KIr2As2 (space group I4/mmm) by r2SCAN meta-GGA => shear modulus 36 GPa, Young's modulus 90 GPa
Re2O5F (space group Cmmm, orthorhombic) by r2SCAN meta-GGA => shear modulus 111.5 GPa, Young's modulus 289 GPa
CrZrGe (space group Pnma, orthorhombic) by r2SCAN meta-GGA => shear modulus 77 GPa, Young's modulus 190 GPa
Os2CeB2 (space group Fddd, orthorhombic), non-spin-polarized by r2SCAN meta-GGA => shear modulus 61 GPa, Young's modulus 166 GPa
ScMnSb2O6 (space group P1, triclinic) by r²SCAN+rVV10 => shear modulus 25 GPa, Young's modulus 61 GPa
PtRhGd2 (space group Fm-3m, cubic) by r2SCAN meta-GGA => shear modulus 32.7 GPa, Young's modulus 90 GPa
BiCa2SrN (space group Pmma, orthorhombic) by r2SCAN meta-GGA => shear modulus 46.5 GPa, Young's modulus 109 GPa
GdSi2 (space group I41/amd) by r2SCAN meta-GGA => shear modulus 27 GPa, Young's modulus 74 GPa
Al2V3TiC2 (space group P3m1, trigonal) by r2SCAN meta-GGA => shear modulus 136 GPa, Young's modulus 324 GPa
Mo2ReAlSi5 (space group I4mm) by r2SCAN meta-GGA => shear modulus 186.2 GPa, Young's modulus 436 GPa
MnNbP (space group Pnma, orthorhombic) by r2SCAN meta-GGA => shear modulus 119 GPa, Young's modulus 293 GPa
τ-MnAl (space group P4/mmm) by r2SCAN meta-GGA => shear modulus 82 GPa, Young's modulus 191 GPa
Gd2CoGa8 (space group P4/mmm) by r2SCAN meta-GGA => shear modulus 55.9 GPa, Young's modulus 137 GPa
Fe5Si3 (space group P63/mcm, hexagonal) by r2SCAN meta-GGA => shear modulus 75.3 GPa, Young's modulus 199 GPa [experiment: Young's modulus = 225 GPa (polycrystal, 273 K, flexural resonance)]
Be3N2 (space group P63/mmc) by r2SCAN meta-GGA => shear modulus 189 GPa, Young's modulus 442 GPa
Ta3As2O10F (space group C2, monoclinic) by r²SCAN+rVV10 => shear modulus 40 GPa, Young's modulus 98 GPa
MoSiO4 (space group C2/m, monoclinic) by r2SCAN meta-GGA => shear modulus 93 GPa, Young's modulus 243 GPa
Al3Ag7Li2 (space group I4/mmm, tetragonal) by r2SCAN meta-GGA => shear modulus 30 GPa, Young's modulus 81 GPa
CoRuAl2 (space group Fm-3m) by r2SCAN meta-GGA => shear modulus 128.7 GPa, Young's modulus 320 GPa
ScVAs2Te2 (space group Imm2) by r2SCAN meta-GGA => shear modulus 47.5 GPa, Young's modulus 114 GPa
HfCuSi2 (space group P4/nmm) by r2SCAN meta-GGA => shear modulus 94 GPa, Young's modulus 231 GPa
Mo3GeSi5 (space group I4mm, tetragonal) by r2SCAN meta-GGA => shear modulus 188 GPa, Young's modulus 435 GPa
FeCrP (space group Pnma, orthorhombic) by r2SCAN meta-GGA => shear modulus 145 GPa, Young's modulus 344 GPa
Cr3Al2Fe3O12 (space group R3, rhombohedral) by r2SCAN meta-GGA => shear modulus 111 GPa, Young's modulus 288 GPa
AlTiMoO6 (space group Cmmm) by r2SCAN meta-GGA => shear modulus 130 GPa, Young's modulus 333 GPa
InRu2Gd2 (space group Immm, orthorhombic) by r2SCAN meta-GGA => shear modulus 33 GPa, Young's modulus 89 GPa
high-pressure cubic palladium(II) fluoride by r2SCAN meta-GGA => shear modulus 35.1 GPa, Young's modulus 96 GPa
VTl3Se4 (space group I-43m, cubic) by r²SCAN+rVV10 => shear modulus 9 GPa, Young's modulus 24 GPa
O3-sodium cobalt oxide (space group R-3m, rhombohedral) by r²SCAN+rVV10 => shear modulus 108 GPa, Young's modulus 265 GPa
YBO3 (yttrium borate) (space group P212121, orthorhombic) by r2SCAN meta-GGA => shear modulus 83 GPa, Young's modulus 211 GPa
Cr3FeB2 (space group Fdd2), no spin by DFT (PBE) => shear modulus 199 GPa, Young's modulus 489 GPa
Pb4Ba5Ra3 (space group Pm, monoclinic) by r²SCAN+rVV10 => shear modulus 12 GPa, Young's modulus 29 GPa